Q: What does GGA-PBE give for tetragonal perovskite strontium zirconate?
A: The volume is 14.1 Å³ per atom.
Experiment gives SrZrO3 (Pnma) a volume of 13.79 Å³/atom (diffraction).

Q: What does PBE+U give for MgFe3Cr8O16 (space group P-4m2)?
A: The volume is 11.1 Å³ per atom.

Task: estimate the GGA-PBEsol result for PbAl2HfO6 (space group Imm2).
Answer: volume 10.4 Å³ per atom

Q: What does GGA-PBEsol give for P2O2S (space group I4/mmm)?
A: The volume is 11.4 Å³ per atom.